First-principles data

Within r²SCAN, CsCu2BiCl6 (R-3) (-3% axial strain along [0001] at fixed cross-section) (remark: without LO-TO splitting) is found to have a maximum zone-center phonon frequency (no LO-TO splitting) of 276 cm^-1.
Zr3In (Pmmm) was studied in HSE, where its atomic volume equals 22.6 A^3/atom. Measurements on Zr3In (Pm-3m) find a volume of 22.18 Å³/atom (diffraction).